DFT results

compound & space group & case & functional & result & experimental value \\
\hline
CsCl-type VRu & - & - & r2SCAN meta-GGA & largest atomic moment 0.93 μB; magnetisation 0.35 T; size of the spin polarisation at Fermi level 70 %; lead of parallel spins over the best other order 43 meV per magnetic atom & - \\
ScNiRhGe3 & I4/mmm & - & r2SCAN meta-GGA & formation energy -0.60 eV/atom & - \\
PaAl$_2$ intermetallic & R$\bar{3}$m & - & DFT (PBE) & formation energy -0.08 eV/atom & - \\
VWCl$_6$ (vanadium tungsten chloride) & P$\bar{3}$1m & - & r2SCAN+U+rVV10 & density 3.77 g/cm³; energy above competing phases 54 meV/atom & - \\
GeAs2Te4 & C2/m & - & vdW-DF3-opt2 & magnetic moment 0.00 μB/atom & - \\
NaBF$_4$ & I$\bar{4}$2m & - & DFT (PBE) & volume 12.7 Å³/atom & NaBF4 (Cmcm): volume = 12.11 Å³/atom (diffraction) \\
HfTiGe & I4/mmm & - & r2SCAN meta-GGA & density 9.33 g/cm³; energy above competing phases -54 meV/atom; states at Fermi level 0.51 per eV per atom & - \\
NaCuMn$_2$F$_8$ (sodium copper manganese fluoride) & P$\bar{1}$ & - & r2SCAN+U & density 3.88 g/cm³; energy above competing phases 7 meV/atom & - \\
Rb$_3$Li$_2$CrTe$_4$ (rubidium lithium chromium telluride) & P2$_1$/m & - & r2SCAN meta-GGA & density 4.16 g/cm³; energy above competing phases 118 meV/atom; cohesive energy 2.75 eV/atom & - \\
PtAuZn$_2$ intermetallic & P4/mmm & - & DFT (PBE) & formation energy -0.38 eV/atom & - \\
ordered RbMg$_{0.5}$Zn$_{0.5}$F$_3$ & Fm$\bar{3}$m & - & r2SCAN meta-GGA & magnetic moment 0.00 μB/atom & - \\
Cs$_3$Zn$_4$Sb$_5$O$_{18}$ & P321 & element: Cs & r2SCAN+rVV10, harmonic & root-mean-square displacement of Cs along one axis at 298 K by r2SCAN 0.181 Å & - \\
La$_2$LuCl$_9$ (lanthanum lutetium chloride) & Cmcm & - & HSE06 hybrid DFT & calculated least direct gap 5.28 eV; density 3.72 g/cm³; energy above competing phases 55 meV/atom & - \\
Ta$_{13}$Sn$_3$ intermetallic & Fm$\bar{3}$ & - & DFT (PBE) & volume 18.8 Å³/atom & - \\
FrTlY$_2$Te$_4$ (francium thallium yttrium telluride) & P2/m & - & r2SCAN+rVV10 & volume 37.6 Å³/atom & - \\
NbNi$_3$Zn$_2$As$_3$ (niobium nickel zinc arsenide) & Imm2 & - & r2SCAN meta-GGA & density 7.63 g/cm³; energy above competing phases 21 meV/atom; cohesive energy 3.91 eV/atom; states at Fermi level 0.03 per eV per atom & - \\